C18H22N2O4 (P-1): calculated and measured properties

Volume: calculated: rVV10 8.524 Å³/atom; HSE06+D3 8.709 Å³/atom; SevenNet-0+D3(BJ) (machine-learned potential) 8.153 Å³/atom; r2SCAN+rVV10 8.39 Å³/atom | lab: 9.14 Å³/atom (293 K, diffraction)